First-principles data

DFT-LDA predicts that cubic ordered Al₀.₂₅In₀.₇₅Sb (P4̄3m) has a theoretical bandgap energy of 0.00 eV.

In the lab, unstrained HfS2 (P-3m1) shows a band gap of 1.96 eV. DFT-LDA predicts that 1T-hafnium disulfide (+3.38% shear strain between [1-100] and [11-20]) has a theoretical bandgap energy of 0.49 eV.

rev-vdW-DF2 gives monoclinic Sn₃S₂Se (C2/m) (-1% uniaxial strain along [001]) a theoretical bandgap energy of 0.17 eV.

GGA-PBE predicts that NbWO4 (Cmmm) (-1.2% biaxial strain in the (001) plane) has a theoretical bandgap energy of 0.00 eV.

GGA-PBEsol gives cubic FeHfSr₂O₆ (Fm3̄m) (-1.6% biaxial strain in the (001) plane) a theoretical bandgap energy of 0.00 eV.

GW (G0W0@PBE) gives CsKI2 (R-3m) (at 2 GPa) a theoretical bandgap energy of 6.30 eV.

DFT-LDA gives trigonal VMnP₂ (P3̄m1) a theoretical bandgap energy of 0.00 eV.

PBE0@PBE gives monoclinic Zn₃SnS₄ (Pm) a theoretical bandgap energy of 3.01 eV.

Measurements on Co (A1, Fm-3m) find a band gap of 0 eV (metallic, no gap). r²SCAN gives cubic Co (cobalt) (Fm3̄m) (spins ferromagnetic) a theoretical bandgap energy of 0.00 eV.

TPSS predicts that trigonal SnSi₅C₆ (P3m1) (-1.6% biaxial strain in the (0001) plane) has a theoretical bandgap energy of 0.49 eV.

DFT-LDA gives orthorhombic TaHf₂Y (Pmm2) (-1.6% biaxial strain in the (001) plane) a theoretical bandgap energy of 0.00 eV.

LDA (VWN) predicts that orthorhombic Al₂TaTi (Amm2) has a theoretical bandgap energy of 0.00 eV.

TPSS predicts that LaBi3 (Pm-3m) has a theoretical bandgap energy of 0.00 eV.

When HfSi2 (Cmcm) is measured, the band gap is 0 eV (metallic, no gap). GGA-PBEsol gives C49 HfSi2 (Cmcm) a theoretical bandgap energy of 0.00 eV.

AM05 gives rhombohedral Co₃RuSi₄ (R3) (+4.5% biaxial strain in the (10-10) plane) a theoretical bandgap energy of 0.00 eV.

RPBE gives tetragonal CuNaO (I4/mmm) a theoretical bandgap energy of 1.18 eV.

Measurements on PbTe (Fm-3m) find a band gap of 0.3 eV (rock-salt). GW (G0W0@PBE) predicts that altaite (lead telluride) has a theoretical bandgap energy of 1.05 eV.

optB88-vdW gives TiMoS4 (Pm) (on the lattice of WMoS4) a theoretical bandgap energy of 0.00 eV.

optB88-vdW gives tetragonal Ni₃Ru₃ZrSc (P4̄m2) (+1.6% uniaxial strain along [110]) a theoretical bandgap energy of 0.00 eV.

r²SCAN gives a 2D slab of SnZrSe₄ (on the lattice of ZrSnS4) a theoretical bandgap energy of 0.00 eV.

GGA-PBE predicts that cubic Fe₄TaCa (F4̄3m) has a theoretical bandgap energy of 0.00 eV.

GGA-PBEsol gives Hf6CN3 (Pm) (-0.75% biaxial strain in the (100) plane) a theoretical bandgap energy of 0.00 eV.

rSCAN predicts that trigonal AgKBr₂ (P3̄m1) has a theoretical bandgap energy of 2.80 eV.

Measurements on unstrained V3Si (Pm-3n) find a band gap of 0 eV (a metal, no gap). r²SCAN gives A15 V3Si (Pm-3n) (-1% biaxial strain in the (001) plane) a theoretical bandgap energy of 0.00 eV.